{"formula": "MoO3", "sg": "Cc", "xc": "TPSS", "remark": "doubtful", "volume [Å³/atom]": 14.5, "lab value": "MoO3 (Pnma): volume 12.68 Å³/atom (diffraction)"}